Crystal	Symmetry	Case	experiment	Theory	Remark	Maximum zone-center phonon frequency (no LO-TO splitting) [cm^-1]
GaTiB	P-6m2, no. 187	(0001) in-plane biaxial strain of +1%	-	optB88-vdW	without LO-TO splitting	589
BiSbSe2Te	P2_1/m, no. 11	at 1 GPa	BiSbSe2Te (alloy, R-3m) at ambient pressure: highest zone-centre phonon = 186.6 cm⁻¹ (5 K, Raman)	rVV10	without LO-TO splitting	173
CaNiLiGa	R3m	-	-	PBEsol	without LO-TO splitting	404
Pb2CGe	R3m, no. 160	-	-	PET-OMAD-S (machine-learned potential)	without LO-TO splitting	481
Al2B3P4As	R3m, no. 160	-	-	r2SCAN	without LO-TO splitting	761
AuZrGe2	P4/mmm, no. 123	-	-	LDA	without LO-TO splitting	219
SnPAsO6	P312, no. 149	-	-	r2SCAN	without LO-TO splitting	794
ordered W1.5Mo1.5Ru	P-4m2, no. 115	-	-	HSE06	without LO-TO splitting	271
InNa2AsI6	R3, no. 146	-	-	PET-OMAD-S (machine-learned potential)	without LO-TO splitting	154
AlHf4PC2	P-6m2, no. 187	-	-	PET-MAD-S 1.6 (machine-learned potential)	without LO-TO splitting	561
B8 barium monoxide	-	[1-100] axis strained uniaxially by -1.2%	unstrained BaO (Fm-3m): highest zone-centre phonon = 146 cm⁻¹ (infrared TO mode)	PET-OMat-S (machine-learned potential)	without LO-TO splitting	412
ZrMg2O4	C2/m, no. 12	-	-	r2SCAN	without LO-TO splitting	726